- Nb1 S2 [P-6m2]: HSE06+D3(BJ) calculated band gap 0.00 eV; vs observed: Nb1 S2 (2H, P63/mmc): band gap = 0 eV (a metal, no gap)
- Pt3 S9 Se1 Sn2 [Cm], ultrathin sheet, 2 layers: optB88-vdW calculated band gap 1.04 eV
- RuPtNiAl3 [P4mm], (110) surface, 6.4 Å film: HISS calculated band gap 0.00 eV
- Ge1 Ir2 La1 P1 [P4/nmm], (100) surface plane, 6.2 Å film: HISS+SOC calculated band gap 0.00 eV
- F1 H4 Na5 [C2/m]: HSE06 hybrid DFT calculated band gap 5.01 eV
- Ba1 Fe2 H6, (10-11)-oriented film, about 9 Å thick (on the ordered crystal's own axes), with F for the outermost H: HSE06 hybrid DFT calculated band gap 0.00 eV
- Cr3 Fe10 V1 [Amm2]: PBEsol+DMFT calculated band gap 0.00 eV
- CaAgSb [Pnma]: DFT (PBEsol) calculated band gap 0.00 eV
- C1 Cd1 N2 [R-3m]: r²SCAN+D3(BJ) calculated band gap 2.83 eV
- Al2 In3 Ti3 [P-62m], (10-10) surface plane, 12.8 Å film: AM05 calculated band gap 0.00 eV
- ordered HfS1.5Te0.5 [Pm], ultrathin sheet, 2 layers: rev-vdW-DF2 calculated band gap 0.00 eV
- CrI3 [R-3], sheet, 2 layers: HISS calculated band gap 2.03 eV; vs observed: CrI3 (R-3): optical gap = 1.51 eV (film, 2 layers, 10 K, transmission absorption spectroscopy)
- ordered SrSe0.8Te0.2 [I4/m], (001) surface plane, 6.3 Å film: DFT (PBEsol) calculated band gap 2.26 eV
- N2 Nb1 O1 Y1 [Pmc21]: HISS calculated band gap 3.85 eV
- ZrNbTe4 [C2/m], sheet, 2 layers: v2-sregTM calculated band gap 0.00 eV
- Ge1 In4 S3 [I4/mmm]: HISS calculated band gap 0.00 eV
- In3 Se1 [C2/m]: r2SCAN meta-GGA calculated band gap 0.00 eV
- Mo1 Nb1 W1 [I4mm], (100) surface plane, 11.1 Å film: HSE06 hybrid DFT calculated band gap 0.00 eV
- Hf2VSnSe8 [P2/m], sheet, 2 layers: r²SCAN+rVV10 (remark: not the ground state; doubtful: the gap is so narrow that the bands may be crossed or inverted) calculated band gap 0.12 eV
- Ba1 Pd1 Sn1 [P213], (110) surface plane, 10.0 Å film: r²SCAN+SOC calculated band gap 0.00 eV
- Ba1 Ge2 Y1 Zn2 [P-3m1], (11-20) surface plane, 4.2 Å film: HSE06 hybrid DFT calculated band gap 0.00 eV
- Br6 Cd1 In1 Tl1 [P312]: HISS calculated band gap 3.83 eV
- Br1 Rh1 Te1 [C2/m], ultrathin sheet, 1 layer: HSE06+D3 calculated band gap 2.19 eV
- Pt [Fm-3m]: PBEsol+SOC calculated band gap 0.00 eV; vs observed: band gap = 0 eV (a metal, no gap)
- S1 Sb1 Se1 [Cm]: DFT-LDA calculated band gap 0.75 eV
- N2 Sc1 Y1 [I41/amd], (110) surface plane, 9.9 Å film: HSEsol calculated band gap 1.64 eV
- S6 Sn1 Ti1 Zr1 [R3]: HISS calculated band gap 1.33 eV
- Hf1 S9 Se1 Sn4 [Cm], ultrathin sheet, 2 layers: HSE06+D3(BJ) calculated band gap 1.43 eV
- Al1 Cu5 [P-62m], (10-10) surface plane, 3.8 Å film: HSE06 hybrid DFT calculated band gap 0.00 eV
- SrV3O8 [C2/m], (110) surface, 4.7 Å film: rev-vdW-DF2+SOC calculated band gap 0.20 eV
- Na4 O5 U1 [I4/m], (001) surface plane, 4.6 Å film: HSE06 hybrid DFT calculated band gap 4.05 eV
- ordered Mg1.5Zn4.5Al [Immm], (010) surface plane, 9.5 Å film: HSE06 hybrid DFT calculated band gap 0.00 eV